Computed values

According to optB88-vdW, AlZn2 in I4/mmm has a density of states within about 0.2 eV of the Fermi level of 0.275 states/eV per atom and a mean Fermi velocity of 13.32 10⁵ m/s.
According to PET-MAD-S 1.6 (machine-learned potential), chalcopyrite CuBSe2 (+1% biaxial strain in the (001) plane) has a volume of 17.1 Å³ per atom.
According to MACE-MPA-0+D3(BJ) (machine-learned potential), Al2Mg3O6 in R3m has a volume of 10.7 Å³ per atom.
At the r²SCAN level, IrNiRu in I4mm (on the lattice of RuNiCu) shows a mean distance to the nearest neighbour of 2.540 Å and a mean distance from the Ir site to its 12 nearest neighbours of 2.578 Å.
When TeO2 (P41212) at ambient pressure is measured, the volume is 14.66 Å³/atom (diffraction). At the HSE06 level, TeO2 in C2 (at 1.5 GPa) shows a volume of 15.2 Å³ per atom.
At the PBE0 level, Zn2MgSSe2 in Imm2 shows a calculated band gap of 3.55 eV.
At the PET-MAD-S 1.6 (machine-learned potential) level, HgMgTe2 in Pmn2_1 (at 2 GPa) (remark: without LO-TO splitting) shows a highest zone-center phonon frequency of 283 cm⁻¹.
At the PBEsol+SOC level, CrB-type TaB (+1.5% uniaxial strain along [001]) shows a density of states within about 0.2 eV of the Fermi level of 0.200 states/eV per atom and a mean Fermi velocity of 5.987 10⁵ m/s.
According to LDA, InGaMgSe2Te2 in C2 has a volume of 28.4 Å³ per atom.
According to r²SCAN, AlSrF6 in Fm-3m (+1.2% biaxial strain in the (001) plane) has a density of 2.499 g/cm³, a mean distance to the nearest neighbour of 1.873 Å, a shortest distance from F to its first shell of neighbours of 1.789 Å, a longest distance from F to its first shell of neighbours of 1.803 Å and a strain normal to the (001) plane of -0.281 %.
At the r2SCAN+rVV10 level, Ti2Ge in P4/nmm shows a density of states within about 0.2 eV of the Fermi level of 0.836 states/eV per atom.
At the HSEsol+SOC level, Heusler SnCuRh2 shows a calculated band gap of 0.00 eV.